Calculated properties

| compound | space group | theory | Reuss bulk modulus KR at 300 K (r2SCAN) [GPa] | measured |
|---|---|---|---|---|
| Ca2Si5N8 | Cc | r²SCAN, Reuss's bound at 300 K | 170.1 | - |
| Fe2Ni | Cmcm | r²SCAN, Reuss's bound at 300 K | 175.6 | Fe2Ni (alloy, Fm-3m): bulk modulus = 101.6 GPa (298 K, adiabatic) |
| HfZrNbAl | Amm2 | r²SCAN, Reuss's bound at 300 K | 118.5 | - |
| Lu2MoO6 | P2/c | r²SCAN, Reuss's bound at 300 K | 165.6 | - |